First-principles data

| Compound | Space group | System | Functional | Result | experiment |
|---|---|---|---|---|---|
| tetragonal ordered Zr₀.₅Ti₀.₅O₂ | I4̄m2, no. 119 | substitutional Hf on the Zr site, 1 of 5 replaced | PBE | lattice constant a 3.918 Å; c 10.24 Å; average distance from the dopant site to its 6 nearest neighbors 2.073 Å; change in cell volume per atom -0.303 % | - |
| monoclinic Sb₂S₃ | C2/m, no. 12 | substitutional P on the S site (3-fold site), 1 of 18 replaced | PBE+D3(BJ) | lattice constant a 14.07 Å; unit cell dimension b 3.795 Å; c 8.724 Å; average distance from the dopant site to its 3 nearest neighbors 2.595 Å; change in cell volume per atom -2.641 % | - |
| trigonal In₂GaSb₃ | P3m1, no. 156 | substitutional Sn on the In site (site 2 of 2), 1 of 8 replaced | PBEsol | lattice constant a 4.530 Å; c 11.15 Å; average distance from the dopant site to its 4 nearest neighbors 2.850 Å; change in cell volume per atom 1.178 % | - |
| rhombohedral Hf₂CH | R3̄m, no. 166 | - | PBEsol | lattice constant a 3.279 Å; c 15.47 Å; ρ_calc 12.79 g cm⁻³; mean nearest-neighbor separation 2.270 Å; shortest interatomic distance d_min 2.248 Å | - |
| orthorhombic BaCaTi₂O₆ | Amm2, no. 38 | substitutional Cs on the Ba site, 1 of 4 replaced | r²SCAN | lattice constant a 7.790 Å; unit cell dimension b 5.612 Å; c 5.659 Å; average distance from the dopant site to its 12 nearest neighbors 2.928 Å; change in cell volume per atom 0.929 % | - |
| Ti2PtZn | P4mm | - | PBE | lattice constant a 3.232 Å; c 6.048 Å; ρ_calc 9.364 g cm⁻³; mean nearest-neighbor separation 2.708 Å; shortest interatomic distance d_min 2.692 Å | - |
| hexagonal BN | P6̄m2, no. 187 | - | rev-vdW-DF2 | lattice constant a 2.512 Å; c 6.521 Å; ρ_calc 2.312 g cm⁻³; mean nearest-neighbor separation 1.450 Å; average spacing between neighboring layers 3.261 Å | a = 2.504, c = 6.661 Å (α, hexagonal); BN (phase not stated): density = 2.25 g/cm³ (ceramic, 0 to 5% porosity) |
| monoclinic GaSb₃SeTe₅ | Pm, no. 6 | - | PBE | lattice constant a 7.396 Å; unit cell dimension b 4.197 Å; c 10.54 Å; ρ_calc 5.948 g cm⁻³; mean nearest-neighbor separation 2.883 Å; lattice parameter β (conventional cell) 100.7 ° | - |
| tetragonal Li₄SrN₂ | I4₁/amd, no. 141 | - | PBEsol | lattice constant a 3.783 Å; c 26.68 Å; ρ_calc 2.495 g cm⁻³; mean nearest-neighbor separation 2.054 Å; shortest interatomic distance d_min 1.894 Å | a = 3.822, c = 27.042 Å (tetragonal Li4SrN2 type, X-ray diffraction) |
| rhombohedral InGa₂AlO₆ | R3, no. 146 | substitutional Ge on the In site, 1 of 4 replaced | PBEsol | lattice constant a 5.059 Å; c 13.57 Å; average distance from the dopant site to its 6 nearest neighbors 2.071 Å; change in cell volume per atom -0.487 % | - |
| Hf2CuZnSi4 | P-4m2 | - | PBEsol | lattice constant a 3.667 Å; c 8.924 Å | - |
| rhombohedral SnMgSTe | R3m, no. 160 | - | r2SCAN+rVV10 | lattice constant a 4.099 Å; c 21.00 Å | - |
| PdCoO₂ delafossite | - | - | PBE | lattice constant a 2.861 Å; c 17.84 Å | a = 2.831, c = 17.746 Å (delafossite 3R, hexagonal setting, powder X-ray diffraction) |
| Fe2CoPd | P4/mmm | - | PBEsol | lattice constant a 2.693 Å; c 6.673 Å; ρ_calc 9.502 g cm⁻³; mean nearest-neighbor separation 2.478 Å; shortest interatomic distance d_min 2.421 Å | - |
| monoclinic ordered Ge₀.₅Si₂.₅N₄ | Pm, no. 6 | substitutional Al on the Si site (site 3 of 5), 1 of 10 replaced | PBEsol | lattice constant a 7.711 Å; unit cell dimension b 2.947 Å; c 7.774 Å; average distance from the dopant site to its 4 nearest neighbors 1.843 Å; change in cell volume per atom 1.642 % | - |
| 3R-AgNiO2 | R-3m | - | PBE | lattice constant a 2.961 Å; c 18.49 Å | a = 2.939, c = 18.37 Å (diffraction) |